Formula	Symmetry	Case	Theory	Result	lab value
Sn5Si7	P3m1	-	PET-OMAD-S (machine-learned potential)	volume 25.5 Å3/atom	-
RbMnBi	P4/nmm	-	HSE06	theoretical smallest direct gap 1.065 eV; largest atomic spin magnetic moment 4.420 Bohr magnetons	ordered moment 4.24 μB (for Mn, at 4.2 K, by neutron diffraction, on a powder)
SnCd3Zn4O8	Cm	-	PBEsol	volume 13.7 Å3/atom	-
HfW3S4O4	Cmmm	fixed HfTi3S4O4 cell	PBE	density of states within about 0.4 eV of the Fermi energy 0.488 states/eV per atom	-